Benchmark for Ag3Co(NH3)2(CN)6 (C2/c)

### Volume
| source | value | notes |
|---|---|---|
| r2SCAN+rVV10 | 13.84 Å³/atom | calculated |
| experiment | 14.94 Å³/atom | diffraction |